ordered Mg₀.₂Zn₀.₈S (R3m, No. 160), (112̄0) face, 3.9 Å film by GGA-PBE -> calculated smallest direct gap 2.847 eV
rock-salt lead(II) selenide, (110) face, 8.8 Å film by r²SCAN -> calculated smallest direct gap 1.478 eV [measured: bulk PbSe (rocksalt, Fm-3m): smallest direct gap 0.29 eV (300 K, direct)]
SSeZr (P3̄m1, No. 164), two-dimensional structure, 1 layer by PBE0@PBE -> calculated smallest direct gap 3.041 eV
cubic BAs (F-43m) by HSE06@PBE -> calculated smallest direct gap 4.098 eV [measured: smallest direct gap 4.12 eV (zinc blende, 300 K, spectroscopic ellipsometry)]
Be3CdS3Se (R3m) by HSE03 -> calculated smallest direct gap 1.731 eV
2H-WSSe (P63mc), sheet, 3 layers by GGA-PBE -> calculated smallest direct gap 0.547 eV [measured: WSSe (alloy, P63/mmc): optical gap 1.77 eV (1 layer, micro-photoluminescence peak)]
ordered W₀.₅Mo₀.₅Se₂ (C2/m, No. 12), two-dimensional structure, 1 layer by optB88-vdW -> calculated smallest direct gap 1.528 eV [measured: bulk W0.5Mo0.5Se2 (alloy, P63/mmc): smallest direct gap 1.56 eV (optical absorption at room temperature)]
ordered GaSe₀.₅S₀.₅ (R3m, No. 160), two-dimensional structure, 3 layers by PBE+D3(BJ) -> calculated smallest direct gap 1.373 eV
4H-germanium (P6₃/mmc, No. 194), (0001) face, 6.7 Å film, hydrogen-capped by DFT-LDA -> calculated smallest direct gap 0.514 eV
ordered Ga₀.₈Al₀.₂P (Imm2, No. 44), (100) face, 7.8 Å film by HSE06@PBE -> calculated smallest direct gap 2.011 eV
α-lithia, (111) face, 5.3 Å film by HSE06@PBE -> calculated smallest direct gap 4.242 eV
Re3Se4Cl (P-1), sheet, 2 layers by HSE06@PBE -> calculated smallest direct gap 2.033 eV
In₂N₅Sc₂Y (C2/m, No. 12) by HSEsol -> calculated smallest direct gap 2.551 eV
zinc-blende cadmium(II) selenide (F4̄3m, No. 216), (110) face, 8.8 Å film by GGA-PBE -> calculated smallest direct gap 1.348 eV [measured: bulk CdSe (sphalerite, F-43m): band gap 1.7 eV (300 K, direct)]
Mg3P2 (P-3m1), (11-20) surface, 8.3 Å film by r²SCAN -> calculated smallest direct gap 1.395 eV [measured: bulk Mg3P2 (Ia-3): band gap 1.6 eV (approximate value)]
SiO₂ (silicon dioxide), (001)-oriented film, about 9 Å thick, with S for the outermost O by PBE+D3 -> calculated smallest direct gap 2.862 eV